rhombohedral NiAlH6 (space group R-3, #148); BEEF-vdW (remark: doubtful: it relaxed to a cell whose proportions differ from the given one's by over 8%); formation energy: 0.21 eV/atom
pyrite-type magnesium dioxide, -0.5% biaxial strain in the (001) plane; r2SCAN meta-GGA; theoretical smallest direct gap: 4.832 eV [experiment: MgO2 (Pa-3): optical gap = 4.41 eV (nanostructure, UV-Vis absorption)]